Calculated properties

formula & space group & system & method & remark & result & experiment \\
\hline
cubic Pt$_{3}$Cd & Pm$\bar{3}$m, No. 221 & in the Pt$_{3}$In lattice & MACE-MPA-0 (machine-learned potential) & without LO-TO splitting & highest zone-center phonon frequency 165 cm⁻¹ & - \\
trigonal Be$_{3}$HgZn$_{2}$Te$_{6}$ & P3m1, No. 156 & - & PET-OMat-S+D3(BJ) (machine-learned potential) & - & lowest optical phonon at the zone centre (negative if imaginary) 18.52 cm⁻¹ & - \\
tetragonal Rb$_{2}$CrF$_{4}$ & I4/mmm, No. 139 & - & r²SCAN+rVV10 & - & volume 17.2 Å³ per atom & - \\
trigonal SrSnF$_{6}$ & P312, No. 149 & under +1.8% shear between [11$\bar{2}$0] and [1$\bar{1}$00] & r²SCAN+D3(BJ)-ATM & - & static dielectric constant 6.2 & - \\
tetragonal Y$_{2}$AgPt$_{5}$P$_{2}$ & I4mm, No. 107 & - & DFT (PBEsol) & - & bulk modulus 173 GPa & - \\
orthorhombic Al$_{3}$As$_{2}$Sb & Imm2, No. 44 & +4.5% biaxial strain parallel to (010), zero out-of-plane strain & SCAN+rVV10 & - & energy relative to the unstrained cell 47.66 meV/atom; mean in-plane stress, positive in tension 6.263 GPa & - \\
stannite Cu$_{2}$CdSnTe$_{4}$ & - & - & MACE-MPA-0 (machine-learned potential) & - & lowest optical phonon at the zone centre (negative if imaginary) 44.23 cm⁻¹ & - \\
trigonal MoZnInF$_{6}$ & P312, No. 149 & - & HISS & - & volume 17.5 Å³ per atom & - \\
tetragonal Na$_{2}$Bi$_{2}$O$_{2}$SSe & P4mm, No. 99 & uniaxial strain ε = -0.75% along [001] & BLYP & - & volume 20.6 Å³ per atom & - \\
cubic ZrRhBi & F$\bar{4}$3m, No. 216 & in the ZrRhSb lattice & LDA (VWN) & - & calculated band gap 1.10 eV & - \\
Ca2AlTaO6 & R-3 & - & r2SCAN meta-GGA & without LO-TO splitting & highest zone-center phonon frequency 869 cm⁻¹ & - \\
SrCaSn2O6 & Imm2 & - & SevenNet-0+D3(BJ) (machine-learned potential) & - & lowest optical phonon at the zone centre (negative if imaginary) -27.65 cm⁻¹ & - \\
cubic perovskite BaMoO$_{3}$ & - & uniaxial strain ε = -1% along [111] & HSE12s+SOC & - & lowest optical phonon at the zone centre (negative if imaginary) 147.1 cm⁻¹ & - \\
hexagonal ScInSe$_{2}$ & P6$_{3}$/mmc, No. 194 & (0001) plane strained biaxially by -1% & HSE06 hybrid DFT & - & calculated band gap 0.55 eV & - \\
HfTi2C & Cmmm & - & HSE06 hybrid DFT & doubtful: it includes the strain energy of another functional's geometry & formation energy -0.52 eV per atom & - \\
Ga3AlP2Sb2 & P3m1 & - & DFT (PBEsol) & - & lattice constant a 4.076 Å; lattice constant c 13.51 Å; density 4.627 g/cm³; mean distance to the nearest neighbour 2.442 Å & - \\
rhombohedral Sr$_{3}$CuAg$_{2}$As$_{3}$ & R32, No. 155 & -3% biaxial strain parallel to (10$\bar{1}$0), zero out-of-plane strain & DFT (PBEsol) & - & lowest optical phonon at the zone centre (negative if imaginary) 70.00 cm⁻¹ & - \\
L12 TiPt$_{3}$ & Pm$\bar{3}$m, No. 221 & - & r²SCAN+rVV10 & - & volume 15.0 Å³ per atom & volume = 14.80 Å³/atom (diffraction) \\
monoclinic RbLiZnS$_{2}$ & C2/c, No. 15 & - & PET-OMat-S (machine-learned potential) & - & volume 22.9 Å³ per atom & - \\
trigonal BaZnCu$_{2}$P$_{2}$ & P$\bar{3}$m1, No. 164 & - & DFT (PBEsol) & - & formation energy -0.46 eV per atom & - \\
monoclinic Cs$_{2}$PbBr$_{4}$ & C2/m, No. 12 & (010) plane strained biaxially by -1% & DFT (PBEsol) & - & lowest optical phonon at the zone centre (negative if imaginary) 36.50 cm⁻¹; mean electronic relative permittivity 3.787; long-wavelength refractive index (mean over directions) 1.946 & - \\
trigonal ScInGaN$_{3}$ & P3m1, No. 156 & uniaxial strain ε = +0.75% along [0001] & TM & - & energy relative to the unstrained cell 0.565 meV/atom; uniaxial stress, positive in tension 2.538 GPa & - \\
cubic Ba$_{2}$InPO$_{6}$ & Fm$\bar{3}$m, No. 225 & (001) plane strained biaxially by +1.5% & DFT (PBEsol) & - & lowest optical phonon at the zone centre (negative if imaginary) 123.4 cm⁻¹ & - \\
tetragonal Ag$_{2}$Au$_{3}$Zn & P4/mmm, No. 123 & in the Ag$_{2}$Pd$_{3}$Zn lattice & HISS+SOC & - & density of states within about 0.2 eV of the Fermi level 0.233 states/eV per atom & - \\